First-principles data

CuAlSn2O6 in R3
functional: DFT (PBEsol)
remark: doubtful
density of states within about 0.2 eV of the Fermi level: 0.142 states/eV per atom

TiCoGeSi3 in C2
functional: DFT (PBE)
density of states within about 0.2 eV of the Fermi level: 0.672 states/eV per atom

TaNb4N5 in P-6m2, -1.2% (11-20) biaxial strain
functional: r2SCAN meta-GGA
density of states within about 0.2 eV of the Fermi level: 0.069 states/eV per atom
energy relative to the unstrained cell: 7.504 meV/atom
mean in-plane stress, positive in tension: -9.248 GPa

D023 zirconium trialuminide, at 2.5 GPa
functional: r2SCAN meta-GGA
density of states within about 0.2 eV of the Fermi level: 0.250 states/eV per atom
melting point: 2015 K
experiment: ZrAl3 (I4/mmm) at ambient pressure: melting point = 1853 K

VAlO3 in R3c, non-spin-polarized
functional: PBE+U
density of states within about 0.2 eV of the Fermi level: 1.106 states/eV per atom
energy relative to the ferromagnetic start: 2140 meV per V atom

NbWS2Se2, atomically thin sheet, biaxial in-plane strain ε = +0.75%
functional: GFN1-xTB (tight binding)
density of states within about 0.2 eV of the Fermi level: 0.739 states/eV per atom
energy relative to the unstrained cell: 1.204 meV/atom
mean in-plane stress, positive in tension: 0.629 N/m

TaWMo2 in P2/m, +2% (001) biaxial strain, out-of-plane dimension fixed
functional: RPBE
density of states within about 0.2 eV of the Fermi level: 0.436 states/eV per atom
mean Fermi velocity: 6.871 10⁵ m/s
energy relative to the unstrained cell: 23.07 meV/atom
mean in-plane stress, positive in tension: 10.38 GPa

VWN2 in Pmm2, -2.4% uniaxial strain along [001]
functional: LAK
density of states within about 0.2 eV of the Fermi level: 0.476 states/eV per atom
mean Fermi velocity: 4.037 10⁵ m/s
energy relative to the unstrained cell: 11.14 meV/atom
uniaxial stress, positive in tension: -15.23 GPa

Zn2PbBi in Pm
functional: DFT (PBEsol)
density of states within about 0.2 eV of the Fermi level: 0.379 states/eV per atom
mean Fermi velocity: 10.17 10⁵ m/s
shear modulus (Hill average): 20.96 GPa
Young's modulus (Hill average): 56.06 GPa
Poisson's ratio (Hill average): 0.338
longitudinal speed of sound in a polycrystal: 2.950 km/s

MoVS4 in P-6m2, +0.5% (0001) biaxial strain
functional: DFT-LDA
density of states within about 0.2 eV of the Fermi level: 0.519 states/eV per atom
largest spin moment on one atom: 0.000 μB
spin polarisation near the Fermi level: -12.42 %
energy relative to the unstrained cell: 0.898 meV/atom
mean in-plane stress, positive in tension: 1.589 GPa

Ta4CN3 in Cmmm
functional: LDA (VWN)
density of states within about 0.2 eV of the Fermi level: 0.349 states/eV per atom

1T-FeCl2 in P-3m1, started as octahedral (1T)
functional: rev-vdW-DF2
density of states within about 0.2 eV of the Fermi level: 0.805 states/eV per atom
mean Fermi velocity: 1.483 10⁵ m/s
spin polarisation near the Fermi level: -100 %
largest spin moment on one atom: 3.498 μB
energy relative to the R-3m structure: -0.64 meV/atom
experiment: FeCl2 (R-3m): ordered moment = 4.2 μB (for Fe, 4.2 K)

SrIn2 in P6_3/mmc, +1% axial strain in the [1-100] direction
functional: PW91
density of states within about 0.2 eV of the Fermi level: 0.175 states/eV per atom

B2 LiAg
functional: DFT (PBE)
density of states within about 0.2 eV of the Fermi level: 0.295 states/eV per atom
mean Fermi velocity: 10.09 10⁵ m/s
shear modulus (Hill average): 13.24 GPa
Young's modulus (Hill average): 35.96 GPa
elastic constant C11: 46.74 GPa
elastic constant C12: 40.10 GPa

TaMoSe2Te2 in P-6m2
functional: PBE+D3(BJ)
density of states within about 0.2 eV of the Fermi level: 0.842 states/eV per atom
elastic constant C11: 48.47 GPa
elastic constant C12: 64.44 GPa
elastic constant C13: 30.44 GPa
elastic constant C33: 58.33 GPa
elastic constant C44: 23.63 GPa

FeNiB in Fmmm, -1.5% (100) biaxial strain, out-of-plane dimension fixed
functional: DFT (PBEsol)
density of states within about 0.2 eV of the Fermi level: 0.831 states/eV per atom
spin polarisation near the Fermi level: -10.68 %
largest spin moment on one atom: 1.532 μB
energy relative to the unstrained cell: 8.696 meV/atom
mean in-plane stress, positive in tension: -10.14 GPa

Nb5Se4 in I4/m
functional: DFT (PBEsol)
density of states within about 0.2 eV of the Fermi level: 0.541 states/eV per atom

rock-salt aluminum arsenide
functional: DFT (PBEsol)
density of states within about 0.2 eV of the Fermi level: 0.399 states/eV per atom
mean Fermi velocity: 7.575 10⁵ m/s

CeTi in R-3m, on the lattice of CeHf
functional: DFT-LDA
density of states within about 0.2 eV of the Fermi level: 3.053 states/eV per atom
mean Fermi velocity: 1.953 10⁵ m/s

LaTiSO6 in P312
functional: r2SCAN meta-GGA
density of states within about 0.2 eV of the Fermi level: 0.428 states/eV per atom

ZrTiSe4 in P2/m, -1.5% (100) biaxial strain
functional: PBE+D3(BJ)
remark: doubtful
density of states within about 0.2 eV of the Fermi level: 0.238 states/eV per atom

MnFePt6 in P4/mmm
functional: DFT (PBEsol)
density of states within about 0.2 eV of the Fermi level: 0.820 states/eV per atom
spin polarisation near the Fermi level: 3.84 %
largest spin moment on one atom: 3.830 μB

Cu2SeTe in P-6m2, +1.6% axial strain in the [0001] direction
functional: r2SCAN meta-GGA
density of states within about 0.2 eV of the Fermi level: 0.583 states/eV per atom
mean Fermi velocity: 6.180 10⁵ m/s
energy relative to the unstrained cell: 0.613 meV/atom
uniaxial stress, positive in tension: 0.559 GPa

Ti4Cr2AlSn in R-3m, in the Ti4Mo2AlSn lattice
functional: DFT (PBEsol)
remark: doubtful
density of states within about 0.2 eV of the Fermi level: 0.580 states/eV per atom

Ag3Cu3SnBi in Pmm2
functional: DFT (PBE)
density of states within about 0.2 eV of the Fermi level: 0.279 states/eV per atom

Pb2ZrRuO6 in Fm-3m, at 8 GPa
functional: DFT (PBEsol)
density of states within about 0.2 eV of the Fermi level: 0.311 states/eV per atom
spin polarisation near the Fermi level: -64.03 %
largest spin moment on one atom: 1.002 μB

TaNbSe8 in P422, -2.25% (001) biaxial strain
functional: DFT (PBE)
density of states within about 0.2 eV of the Fermi level: 0.259 states/eV per atom
energy relative to the unstrained cell: 11.30 meV/atom
mean in-plane stress, positive in tension: -3.325 GPa

RhPt in R-3m, -1.5% (10-10) biaxial strain
functional: DFT (PBE)
density of states within about 0.2 eV of the Fermi level: 1.734 states/eV per atom
mean Fermi velocity: 4.174 10⁵ m/s
energy relative to the unstrained cell: 8.370 meV/atom
mean in-plane stress, positive in tension: -6.353 GPa

Ta3Ge2Si4 in Fmm2
functional: DFT (PBEsol)
density of states within about 0.2 eV of the Fermi level: 0.267 states/eV per atom

GeHfCSn in R3m
functional: DFT (PBE)
density of states within about 0.2 eV of the Fermi level: 0.383 states/eV per atom
mean Fermi velocity: 7.182 10⁵ m/s

CoNiAl2 in Pmn2_1
functional: DFT (PBE)
density of states within about 0.2 eV of the Fermi level: 0.656 states/eV per atom

B2 HfCo in Pm-3m
functional: DFT (PBE)
remark: not the ground state
density of states within about 0.2 eV of the Fermi level: 1.001 states/eV per atom
mean Fermi velocity: 3.746 10⁵ m/s
spin polarisation near the Fermi level: -9.81 %
shear modulus (Hill average): 64.98 GPa
Young's modulus (Hill average): 172.1 GPa
elastic constant C11: 248.3 GPa